SevenNet-0 (machine-learned potential) gives Ta₃V₂Mo₃ (Immm) a volume of 16.2 Å³/atom. GGA-PBEsol predicts that antifluorite Li₂Te (Fm3̄m) has a volume of 22.3 Å³/atom. Experimentally, it has a volume of 22.93 Å³/atom (diffraction).